Computed values

[MS2] tetragonal BaMg2AgGe in #107 (remark: doubtful: it includes the strain energy of another functional's geometry): E_f = -0.37 eV/atom
[r2SCAN-L] cubic YHfIrZn in #216: average volume per atom = 19.3 Å³ per atom
[r²SCAN] monoclinic YBiO4 in #13: average electron effective mass = 0.39 mₑ
[r²SCAN] rhombohedral Mo2Ti3Mn in #166: DOS within ~0.2 eV of E_F = 0.938 states/eV per atom
[PBEsol+DMFT] W3VC2N2 in R-3m: calculated bandgap energy = 0.00 eV
[LDA] orthorhombic PNS in #24: static dielectric constant = 9.0
[r2SCAN+rVV10] tetragonal LaRh2NiB in #123, on the lattice of ScRh2NiB: DOS within ~0.2 eV of E_F = 0.136 states/eV per atom, maximum atom-resolved spin moment = 0.000 μ_B
[HSE06] La2AsTe in P4/mmm, on the lattice of La2AsSe: lowest zone-centre optic mode frequency (negative when imaginary) = 64.71 1/cm
[HSE06] TaMo2Mn in Immm: lowest zone-centre optic mode frequency (negative when imaginary) = 154.2 1/cm
[PBEsol] orthorhombic Na2PtSe2 in #36: static dielectric constant = 13.4
[PBEsol] tetragonal BaSe3 (barium triselenide) in #127: bulk elastic modulus = 48 GPa
[PET-OMat-S (machine-learned potential)] rhombohedral Zr2VIn3 in #166 (remark: without LO-TO splitting): highest-frequency Γ mode without LO–TO splitting = 316 1/cm
[PBEsol] monoclinic TlMgGaI2Br4 in #5: E_f = -1.04 eV/atom
[MACE-MPA-0 (machine-learned potential)] orthorhombic nickel germanide in #62, +1.6% biaxial strain in the (010) plane, other dimensions held (remark: without LO-TO splitting): highest-frequency Γ mode without LO–TO splitting = 238 1/cm
[SevenNet-l3i5+D3(BJ) (machine-learned potential)] triclinic SbBr3 (antimony tribromide) in #2: average volume per atom = 33.4 Å³ per atom; vs measured: SbBr3 (P212121): volume = 34.39 Å³/atom (diffraction)
[evGW0@r2SCAN] orthorhombic V2MoO8 in #35, -2.25% uniaxial strain along [010]: calculated bandgap energy = 2.71 eV
[PBEsol] SrPb2Bi in P4/mmm: average volume per atom = 30.6 Å³ per atom
[HSE06] monoclinic Sr2SnPbSi in #6: lowest zone-centre optic mode frequency (negative when imaginary) = 50.93 1/cm
[PBEsol] orthorhombic SbAu3 in #59: DOS within ~0.2 eV of E_F = 0.375 states/eV per atom, G_H = 11.95 GPa, modulus of elasticity (Hill average) = 34.58 GPa, Hill-averaged Poisson ratio = 0.447, longitudinal sound velocity v_l (polycrystalline) = 2.861 km/s, transverse acoustic velocity v_T in polycrystalline form = 0.884 km/s
[LDA] orthorhombic AuBiOSe in #67, on the lattice of AuBiOS: DOS within ~0.2 eV of E_F = 0.045 states/eV per atom
[HSE06] orthorhombic CsVTe3 in #20, on the lattice of CsVSe3: DOS within ~0.2 eV of E_F = 0.166 states/eV per atom
[GW (G0W0@PBE)] tetragonal CdAs2 (cadmium diarsenide) in #98: calculated bandgap energy = 0.65 eV; vs measured: band gap = 1.0 eV (tetragonal)
[r²SCAN] Ga3AlSb4 in Pm (remark: without LO-TO splitting): highest-frequency Γ mode without LO–TO splitting = 318 1/cm
[r²SCAN] tetragonal MoRh2Cu in #139: average volume per atom = 13.6 Å³ per atom
[PET-OMAD-S (machine-learned potential)] Ga5Al3P5As3 in P3m1: average volume per atom = 21.2 Å³ per atom
[r2SCAN+D3(BJ)-ATM+SOC] tetragonal LuPd2Ag in #123, on the lattice of ScPd2Ag: DOS within ~0.2 eV of E_F = 0.342 states/eV per atom, average band velocity magnitude at E_F = 2.826 10⁵ m/s
[GW (G0W0@r2SCAN)] monoclinic SrCaPb2TeSe2S in #6: calculated bandgap energy = 2.35 eV
[MACE-MPA-0 (machine-learned potential)] tetragonal Ba3Lu2O6 in #139: G_H = 31.03 GPa, modulus of elasticity (Hill average) = 83.11 GPa, stiffness matrix element C11 = 125.6 GPa, stiffness matrix element C12 = 105.5 GPa, stiffness matrix element C13 = 50.08 GPa, stiffness matrix element C33 = 123.7 GPa
[r²SCAN] rhombohedral NaBiS2 (sodium bismuth sulfide) in #166 (remark: without LO-TO splitting): highest-frequency Γ mode without LO–TO splitting = 258 1/cm
[LDA] tetragonal Cs2MoOF5 in #107, -1.2% biaxial strain in the (001) plane: maximum atom-resolved spin moment = 0.815 μ_B, E_strained − E_unstrained = 0.583 meV atom⁻¹, average in-plane stress (σ_xx + σ_yy)/2 (tensile > 0) = -0.434 GPa
[HLE16] orthorhombic LaAuO3 in #40: hole effective mass (harmonic mean over directions) = 2.187 mₑ
[HSE06] tetragonal IrCo3Al4 in #123: calculated bandgap energy = 0.00 eV